Calculated properties

AuPtAg2Ba [No. 107] / r2SCAN+SOC / volume 23.1 Å³/atom
MoPbSe4 [No. 88] / GGA-PBEsol / volume 27.5 Å³/atom
W3MoV6 [No. 38] / r²SCAN / volume 14.2 Å³/atom
SnGe2SiTe8 [No. 81] / MACE-MPA-0 (machine-learned potential) / volume 36.2 Å³/atom
Bi2Au3Na2Cs [No. 166] / r²SCAN / volume 30.8 Å³/atom
GeSc2STe3 [R3m], +0.5% biaxial strain in the (0001) plane / r2SCAN+rVV10 / volume 26.3 Å³/atom
ScZrRhCu [F-43m] / HISS / volume 17.2 Å³/atom
Pd3Ta [No. 69] / vdW-DF3-opt1 / volume 15.1 Å³/atom; vs expt.: Pd3Ta (I4/mmm): volume = 15.01 Å³/atom (diffraction)
Sn3Pb3S4Se2 [No. 156] / DFT-LDA / volume 24.6 Å³/atom
ZrLi2Ag2O4 [No. 12] / GGA-PBEsol / volume 12.3 Å³/atom
TaNb3As2P2 [Cm], -2.4% biaxial strain in the (001) plane / GGA-PBEsol / volume 15.9 Å³/atom
ZnCd3Te4 [R3m] / Stillinger-Weber (force field) / volume 32.4 Å³/atom